[DFT-PBEsol] CaNbRh2, slab cut parallel to the (110) plane, about 9 Å thick, orientation given in the ordered crystal's axes, with lithium in place of the outermost calcium: ⟨dNN⟩ = 2.664 Å, geometric thickness (center to center of the outermost atoms) = 7.099 Å, first-neighbor distance from a substitutional site to the film's host atoms = 3.167 Å
[DFT-PBEsol] SrBiAs (Cmcm), (001) surface, 8.7 Å film (remark: doubtful: the cells may differ in a second way, such as a distortion that only some of them made, so their differences needn't come from the stated change): DOS near EF (about ±0.2 eV) = 0.469 states/eV per atom
[HISS] monoclinic Bi2F8Zn (010) surface (C2/m), 11.0 Å slab: valence band maximum below the vacuum level = 9.06 eV
[optB88-vdW] monoclinic Al4As2InSb3 (Cm) (remark: doubtful: it includes the strain energy of another functional's geometry): ΔHf = -0.34 eV per atom
[DFT-PBEsol] orthorhombic RhRu3Sc4 (Fmmm): DOS near EF (about ±0.4 eV) = 0.694 states/eV per atom
[DFT-HSE06] trigonal ordered Ba0.5Sr0.5 (10-10) surface (P-3m1), 14.7 Å slab: DOS near EF (about ±0.2 eV) = 1.311 states/eV per atom
[r²SCAN+rVV10] trigonal NiPd2Te6 (10-10) surface (P-31m), 17.9 Å slab: DOS near EF (about ±0.2 eV) = 0.463 states/eV per atom
[DFT-PBEsol] tetragonal ordered Hf0.6Zr0.4C (110) surface (I4/mmm), 6.9 Å slab: surface energy per unit area = 1.93 J/m^2
[DFT-r2SCAN] Ir2RhCoAl4 (R-3m), Ge substituting for Al (next to 6 Al, 3 Co, 4 Ir and 1 Rh), 1 in 16 (remark: doubtful): total magnetic moment per cell = 4.029 μ_B
[r²SCAN+D3(BJ)] ZnTe (R-3m): volume per atom = 28.0 Å^3/atom; vs lab value: ZnTe (F-43m): volume 28.08 Å³/atom (diffraction)
[EAM (force field)] monoclinic Au9Ti (C2/m): Hill-averaged shear modulus GH = 26.31 GPa, E_Hill = 74.77 GPa, Poisson's ratio νH in the Hill approximation = 0.421, isotropic aggregate VP = 3.306 km s⁻¹, shear sound speed (polycrystalline) = 1.224 km s⁻¹, Debye temperature (elastic) = 160.2 K
[DFT-r2SCAN] monoclinic Sc6SeTe2 (010) surface (C2/m), 5.7 Å slab: surface energy per unit area = 1.13 J/m^2
[DFT-r2SCAN] rhombohedral BInP2 (11-20) surface (R3m), 7.3 Å slab: EA = 4.21 eV
[DFT-r2SCAN] tetragonal CuHfPdSi2 (100) surface (I-4m2), 7.5 Å slab: surface energy per unit area = 1.95 J/m^2
[DFT-r2SCAN] trigonal MgPtSc (P31m): lattice parameter a = 7.072 Å, cell length c = 3.924 Å
[HISS] hexagonal BaFe2H6 (10-11) surface (P6/mmm), 12.3 Å slab: net spin moment = 0.62 μ_B/atom
[PET-OMAD-S (machine-learned potential)] rhombohedral In2O3 (diindium trioxide) (R-3), (11-20) surface, 8.3 Å slab: surface energy per unit area = 1.18 J/m^2
[WC] La2AsSb (P63/mmc), (11-20) surface, 4.4 Å film (remark: doubtful: it includes the strain energy of another functional's geometry): surface energy per unit area = 0.85 J/m^2
[DFT-r2SCAN] monoclinic Cd3Se2Te2Zn (C2): Hill-averaged shear modulus GH = 17.46 GPa, E_Hill = 46.79 GPa, highest Γ-point phonon frequency of the simulation cell = 197.9 1/cm, energy of mixing ΔE_mix (reference states: Cd3ZnTe4 and Cd3ZnSe4, both in space group I-42m) = 9.009 meV/atom, Poisson's ratio νH in the Hill approximation = 0.340, isotropic aggregate VP = 3.569 km s⁻¹
[DFT-HSE06] cubic In2NiPd (110) surface (Fm-3m), 4.5 Å slab: computed energy gap = 0.00 eV
[MS-B86bl] Cu2PSe4 (I-42m) (remark: doubtful: it includes the strain energy of another functional's geometry): ΔHf = -0.05 eV per atom
[r²SCAN+SOC] tetragonal Au2RhY (100) surface (I-4m2), 12.5 Å slab: electron work function = 3.83 eV
[DFT (LDA)] Sr2CoWO6 (I4/m), (100) surface, 5.5 Å film (remark: not the ground state): valence band maximum below the vacuum level = 4.35 eV
[DFT-r2SCAN] trigonal As3GaIn3P (11-20) surface (P3m1), 6.3 Å slab: valence band maximum below the vacuum level = 5.50 eV